According to hybrid DFT (HSE06), tetragonal Ti$_3$Pd$_5$ in P4/mmm, #123 (-0.8% biaxial strain in the (110) plane) (remark: doubtful: the k-mesh, or the interpolation on it, may be too coarse) has an electronic density of states near the Fermi level (within about 0.2 eV) of 0.403 states/eV per atom.

At the SevenNet-0 (machine-learned potential) level, tetragonal BaMgAu$_2$Sn in I$\bar{4}$m2, #119 shows a lowest zone-center optical phonon frequency (negative if imaginary) of 41.77 1/cm.

According to hybrid DFT (HSE06), orthorhombic ordered CsNa$_{0.5}$Li$_{0.5}$Te$_{0.25}$Se$_{0.75}$ in Fmm2, #42 (at 3 GPa) (remark: without LO-TO splitting) has an ω$_{max}$(Γ) of 318 1/cm.

Experimentally, Bi2Te3 (R-3m) has a highest zone-centre phonon of 133 cm⁻¹ (rhombohedral, 300 K, Raman). At the rVV10 level, rhombohedral bismuth telluride in R$\bar{3}$m, #166 (remark: without LO-TO splitting) shows an ω$_{max}$(Γ) of 133 1/cm.